Calculated properties

DFT (LDA) predicts that Rb2CuCrCl6 (P-3m1) (spins parallel) has a net magnetic moment μ of 0.30 Bohr magnetons per atom.
DFT-PBEsol gives Co5CuTi6 (Cmmm) (on the lattice of Co5CuAl6) a mean distance to the closest neighbouring atom of 2.447 angstrom and a ⟨d⟩ from the Ti site to its 14 NNs of 2.628 angstrom.
TASK gives MoSe2 (R-3m) (in the unit cell of SnSe2) a net magnetic moment μ of 0.67 Bohr magnetons per atom.
PBEsol+DMFT predicts that MnFe (P-6m2) (P-6m2 atomic arrangement with 56% mixed pairs) has a calculated bandgap of 0.00 eV.
DFT (LDA) gives TiAg2Al (Fm-3m) a volume of 15.6 Å³ per atom.
DFT-HSE06 predicts that Rb2SnSb2 (Ibam) has an enthalpy of formation of -0.42 eV/atom.
HISS predicts that FeCo4Pt (P6/mmm) has a net magnetic moment μ of 1.83 Bohr magnetons per atom.
DFT-HSE06 predicts that Sc2Ru3Co (R-3m) (uniaxial [0001] strain of +2%) has an average DOS within approximately ±0.2 eV of the Fermi level of 0.422 states/eV per atom, a spin polarisation in the vicinity of the Fermi level of -22.16 % and a largest local magnetic moment (spin contribution) of 1.858 μB.
SCAN predicts that ZrPt2Se6 (P-31m) (remark: doubtful: it includes the strain energy of another functional's geometry) has an enthalpy of formation of -0.77 eV/atom.
TM gives Ti3Fe4Ga (P4/mmm) an enthalpy of formation of -0.38 eV/atom.
DFT-HSE06 predicts that Pd5Li2Sb (I4/mmm) has a calculated bandgap of 0.00 eV.
DFT-PBEsol predicts that Zn2BiI (P4/mmm) has a second-order elastic constant C44 of 20.30 GPa.
PET-OMat-S (machine-learned potential) predicts that W3MoCu2Al10 (P4/mmm) has a modulus of rigidity (Hill average) of 103.2 GPa, a modulus of elasticity (Hill average) of 250.7 GPa, a second-order elastic constant C11 of 340.1 GPa, a second-order elastic constant C12 of 36.77 GPa, a second-order elastic constant C13 of 71.88 GPa and a second-order elastic constant C33 of 276.9 GPa.
As measured, SnSe (Pnma) has a smallest direct gap of 1.07 eV (orthorhombic (GeS-type, Pnma), single crystal, 20 K, photoreflectance). r2SCANh predicts that α-SnSe (Pnma) has a calculated minimum direct band gap of 1.557 eV.
AK13 predicts that NaAg3HfTe4 (P-43m) (uniaxial [001] strain of +0.8%) (remark: doubtful) has an electron effective mass m* of 1.78 m₀.
DFT-PBEsol predicts that SrYAgSe3 (Cmcm) (+1.5% (100) biaxial strain) has an electron effective mass m* of 0.70 m₀.